Calculated properties

zinc-blende BP [F-43m, No. 216], +2.4% biaxial strain in the (001) plane, other dimensions held | GW (G0W0@PBE) | calculated E_gap 1.6 eV; vs experimental value: unstrained BP (F-43m): band gap 2.1 eV